DFT results

formula & space group & measured & theory & average volume per atom [Å³/atom] \\
\hline
BaAu5 & P6/mmm & volume = 21.23 Å³/atom (diffraction) & PET-OMat-S (machine-learned potential) & 23 \\